DFT results

| formula | space group | case | functional | volume [Å3/atom] | observed |
|---|---|---|---|---|---|
| Ba2BiTaO6 | R-3 | - | r2SCAN | 16 | - |
| ordered Ga0.5Al0.5P | P-4m2 | biaxially strained by +2% in the (001) plane | r2SCAN | 21 | - |
| wurtzite HgTe | P63mc | started as Cmc21 | optB88-vdW | 37 | HgTe (F-43m): volume = 33.85 Å³/atom (diffraction) |
| NaCl-type strontium monoxide | - | - | LDA | 16 | volume = 17.18 Å³/atom (diffraction) |
| AlB2-type TiB2 | P6/mmm | - | optB88-vdW | 9 | volume = 8.59 Å³/atom (diffraction) |
| 27R-carborundum | - | biaxially strained by -1.2% in the (0001) plane | PBEsol | 10 | unstrained SiC (27-layer polytype, R3m): volume = 10.34 Å³/atom (diffraction) |
| Ga2AlPAs2 | P3m1 | - | PBE | 23 | - |
| tantalum monophosphide | Fm-3m | - | PET-OMat-S (machine-learned potential) | 16 | - |
| AuAlTeSe | Pmm2 | - | PET-OMAD-S+D3(BJ) (machine-learned potential) | 22 | - |
| Ta5Nb | P2/m | - | PBEsol | 18 | - |
| In3GaTe2Se2 | Cm | -1% uniaxial strain along [100] | LDA | 30 | - |
| AlB2-type MgB2 | P6/mmm | at 6 GPa | PW91 | 9 | MgB2 (P6/mmm) at ambient pressure: volume = 9.68 Å³/atom (diffraction) |